Calculated properties

Q: What does r²SCAN give for Al5Ga2As2Sb5 (R3m)?
A: The volume is 27.4 Å³ per atom.

Task: estimate the MACE-MPA-0 (machine-learned potential) result for LiY3La2S8 (P1).
Answer: formation energy -2.02 eV per atom

Task: estimate the PET-MAD-S 1.6 (machine-learned potential) result for Al2ZnCuAu2Sc2 (P-4m2).
Answer: lowest optical phonon at the zone centre (negative if imaginary) 16.47 cm⁻¹

Task: estimate the r²SCAN result for ordered Ti1.5Hf0.5AlC (P3m1).
Answer: density of states within about 0.2 eV of the Fermi level 0.317 states/eV per atom

Q: What does r²SCAN give for ordered In0.8Ga0.2P0.2Sb0.8 (R3m)?
A: The elastic Debye temperature is 225.5 K.

Task: estimate the PET-OMat-S (machine-learned potential) result for ScZrRuCo (P4mm) (+2.4% biaxial strain in the (100) plane).
Answer: energy relative to the unstrained cell 16.09 meV/atom and mean in-plane stress, positive in tension 6.277 GPa

Q: What does r²SCAN+D3(BJ) give for SnCdAsSb (R3m)?
A: The volume is 31.1 Å³ per atom.

Task: estimate the rVV10 result for uzonite (As4S5) (at 4 GPa) (remark: without LO-TO splitting).
Answer: highest zone-center phonon frequency 364 cm⁻¹

Task: estimate the vdW-DF-cx result for Ga2Pt2Ba (I4/mmm).
Answer: formation energy -0.78 eV per atom

Task: estimate the PBEsol result for ZnLiZr2Sc8 (I4/mmm).
Answer: formation energy -0.02 eV per atom

Q: What does LDA give for orthorhombic WP?
A: The volume is 14.1 Å³ per atom.
Experimentally, WP (Pnma) has a volume of 14.39 Å³/atom (diffraction).

Q: What does SevenNet-l3i5 (machine-learned potential) give for RbKCaPbO4 (P2/m)?
A: The shear modulus (Hill average) is 35.11 GPa, the Young's modulus (Hill average) is 89.16 GPa, the highest zone-centre vibration of the computed cell is 452.9 cm⁻¹, the energy of mixing from K2CaPbO4 and Rb2CaPbO4 in the P2/m structure is 14.68 meV/atom, the Poisson's ratio (Hill average) is 0.270 and the longitudinal speed of sound in a polycrystal is 4.581 km/s.